Simulation summary

With DFT (PBE), we obtain for InAl2AsSb2 [P3m1] a ρ of 4.534 g cm⁻³, an average nearest-neighbor distance of 2.656 Å, a unit cell dimension a of 4.373 Å, a lattice constant c of 10.78 Å and an average distance from the In site to its 4 nearest neighbors of 2.745 Å.

With revPBE, we obtain for antiperovskite Co3InN a volume of 12 Å³ per atom.

Calculations on ordered CdSe0.25Te0.75 [I-42m] with r2SCAN meta-GGA yield a volume of 34 Å³ per atom.

Calculations on cubic perovskite CaSnO3 [Pm-3m] with GW (G0W0@PBE) yield a calculated band gap of 2.8 eV. Experimentally, CaSnO3 (Pnma) has a band gap of 4.6 eV (powder, diffuse reflectance).